Calculated properties

compound, symmetry, system, functional, remark, volume [Å³/atom], measured
HfMg2AsO6, "R3, rhombohedral", -, SevenNet-0 (machine-learned potential), -, 11.7, -
Rb2GeCl4, C2/m, -, WC, -, 29.0, -
BaGeBi2, Cmcm, -, r2SCAN, -, 32.4, -
ordered ZrS0.2Se1.6Te0.2, "P3m1, trigonal", -, rev-vdW-DF2, -, 25.3, -
PbSiGe2, Amm2, -0.8% uniaxial strain along [100], PBEsol, -, 25.9, -
C14H24Si2, "C2/m, monoclinic", at a pressure of 0.5 GPa, rVV10, -, 9.2, "C14H24Si2 (C2/m) at ambient pressure: volume 10.27 Å³/atom (173 K, diffraction)"
Pb2SnSTe2, "C2/c, monoclinic", -, PET-OMat-S (machine-learned potential), -, 31.8, -
ordered In0.5Ga2.5PBi2, "P3m1, trigonal", -, MACE-MPA-0 (machine-learned potential), -, 29.6, -
SnSi4O9, C2, at 3 GPa, PET-OMAD-S (machine-learned potential), -, 10.9, -
TaNbC2, P-6m2, at 5 GPa, mBEEF, -, 10.8, -
BaSiF, "R-3m, rhombohedral", -, r2SCAN, -, 23.0, -
HfTaCr2C4, "P2/m, monoclinic", -, PBEsol, not the ground state, 10.0, -
Hf2NbGeO8, Cmmm, -, PBEsol, -, 11.6, -
RhCoAs2, "P21/m, monoclinic", -, PET-OMat-S (machine-learned potential), -, 14.7, -
Pb4Zn4S7Se, P3m1, -, r2SCAN, -, 26.6, -
MoHfO5, "Amm2, orthorhombic", at a pressure of 2 GPa, PBEsol, -, 13.8, -
ZnNiPt2, "Pmmm, orthorhombic", magnetic ordering: ferromagnetic, PBEsol, -, 13.4, -
Bi2NiMn6, "P-62m, hexagonal", (10-10) in-plane biaxial strain of -1%, MACE-MPA-0 (machine-learned potential), -, 16.9, -
TaPt7, C2/m, -, LDA, -, 14.9, -
MoTa2Ti, "P4/mmm, tetragonal", -, EAM (force field), -, 17.2, -
C3ClN, P21/m, at 3 GPa, r²SCAN+D3(BJ), -, 14.4, -
rock-salt HgSe, Fm-3m, started as I4/mmm, PET-OMat-S (machine-learned potential), -, 24.5, HgSe (F-43m): volume 28.15 Å³/atom (diffraction)
PbTl2F2I4, "I4/mmm, tetragonal", -, r2SCAN, -, 33.5, -
ZrSi7C3Ge5, "R3m, rhombohedral", -, r2SCAN, -, 17.8, -